First-principles data

YNbAsO (space group P4/nmm), neutral Nb vacancy, 32-atom cell | mTASK | density of electronic states g(E) within roughly 0.4 eV on either side of the Fermi level: 0.253 states/eV per atom
orthorhombic ZrHf2N (space group Pnna, No. 52), (110) surface, 9.4 Å film | hybrid DFT (HSE06) (remark: doubtful: it includes the strain energy of another functional's geometry) | specific surface energy: 2.3 J/m^2
Al2GaB3N6 (space group P31m) | DFT (LDA) | ΔEf: -1.2 eV per atom
monoclinic Y4LaAs5 (space group C2/m, No. 12), (110) surface, 7.8 Å film | rMS-RPBEl | ionization potential (IP): 3.8 eV
tetragonal Cu5Rh (space group P4/mmm, No. 123), (110) surface, 7.3 Å film | hybrid DFT (HSE06) (remark: doubtful) | density of electronic states g(E) within roughly 0.2 eV on either side of the Fermi level: 0.366 states/eV per atom
orthorhombic AlInCu2O4 (space group Pmma, No. 51), neutral In interstitial, 32-atom cell | r2SCAN+D3(BJ)-ATM | theoretical energy gap between occupied and unoccupied states: 0.000 eV
orthorhombic In6Pd6Ca (space group Immm, No. 71), substitutional Au on the Pd site (site 2 of 2), 16.7% Au | DFT (r2SCAN) | a-axis length: 5.645 Å | b lattice parameter: 9.115 Å | lattice parameter c: 9.823 Å | doped-site bond distance d_avg, averaged over the 10 nearest neighbours: 2.874 Å | change in cell volume per atom: 1.676 %
Sc2Pd2Ge3 (space group P21/m), neutral H interstitial, 28-atom cell, from the pure elements | DFT (r2SCAN) | defect formation energy: 0.4 eV
niobium trisulfide-I (space group P-1, No. 2), substitutional Si on the S site (site 4 of 6), 1 in 24 | hybrid DFT (HSE06) (remark: doubtful: it includes the strain energy of another functional's geometry) | energy of substitution: 2.8 eV
monoclinic SnCd2Pb4Te7 (space group Cm, No. 8), neutral vacancy on the Te sublattice (site 7 of 7), 42-atom cell, from the pure elements | PET-MAD-S 1.6 (machine-learned potential) | defect formation energy: 1.8 eV
tetragonal CuAg2SbS4 (space group I-42m, No. 121), substitutional Cl on the S site, 1 in 16 | r2SCAN+SOC (remark: doubtful: it includes the strain energy of another functional's geometry) | energy of substitution: -0.7 eV
orthorhombic Pd6Sc3Lu2Y (space group Immm, No. 71) | PET-OMAD-S (machine-learned potential) | ΔEf: -0.9 eV per atom
PtCu6 (space group I4/mmm), (001) surface, 11.4 Å film | DFT (r2SCAN) | specific surface energy: 1.8 J/m^2
trigonal In8Te3Se4S (space group P3m1, No. 156), neutral vacancy on the In sublattice (site 3 of 8), 48-atom cell | HSE06+D3(BJ) | theoretical largest spacing between adjacent energy levels near the Fermi level: 0.635 eV | theoretical energy gap between occupied and unoccupied states: 0.000 eV | largest atomic spin magnetic moment: 0.103 μB
trigonal Mo3TaSe7Te (space group P3m1, No. 156) | rVV10 | density of electronic states g(E) within roughly 0.4 eV on either side of the Fermi level: 0.266 states/eV per atom
Heusler InCu2Ce, (110) surface, 9.4 Å film | BEEF-vdW | total magnetic moment per atom: 0.2 μB per atom
orthorhombic Cu6Pd5Fe (space group Immm, No. 71), (001) surface, 11.5 Å film | GAM (remark: doubtful: it includes the strain energy of another functional's geometry) | specific surface energy: 1.2 J/m^2
tetragonal AlAg3Au4 (space group P4/mmm, No. 123) | DFT-PBEsol | ΔEf: -0.2 eV per atom
tetragonal AuFeSc2 (space group P4/mmm, No. 123), neutral vacancy on the Sc sublattice, 32-atom cell | DFT (r2SCAN) | density of electronic states g(E) within roughly 0.4 eV on either side of the Fermi level: 0.511 states/eV per atom
orthorhombic Al2PdFe2B2 (space group Cmmm, No. 65), (100) surface, 7.2 Å film | HISS (remark: doubtful) | work function φ: 4.3 eV
monoclinic indium niobate (space group P2/c, No. 13) | DFT (r2SCAN) | atomic volume: 12 A^3/atom; vs observed: volume = 11.96 Å³/atom (diffraction)
orthorhombic AlVZnO4 (space group Imma, No. 74), neutral vanadium on the Zn site, 28-atom cell | hybrid DFT (HSE06) | density of electronic states g(E) within roughly 0.4 eV on either side of the Fermi level: 0.051 states/eV per atom | spin polarization around the Fermi energy: 100 % | net spin magnetic moment per cell: 11 μB | largest atomic spin magnetic moment: 1.874 μB
tetragonal TiZr3N4 (space group I4/mmm, No. 139) | r2SCAN+SOC | density of electronic states g(E) within roughly 0.2 eV on either side of the Fermi level: 0.372 states/eV per atom
Nb4Sn3 (space group I4/mmm), (101) surface, 7.0 Å film | hybrid DFT (HSE06) (remark: doubtful: it includes the strain energy of another functional's geometry) | specific surface energy: 1.8 J/m^2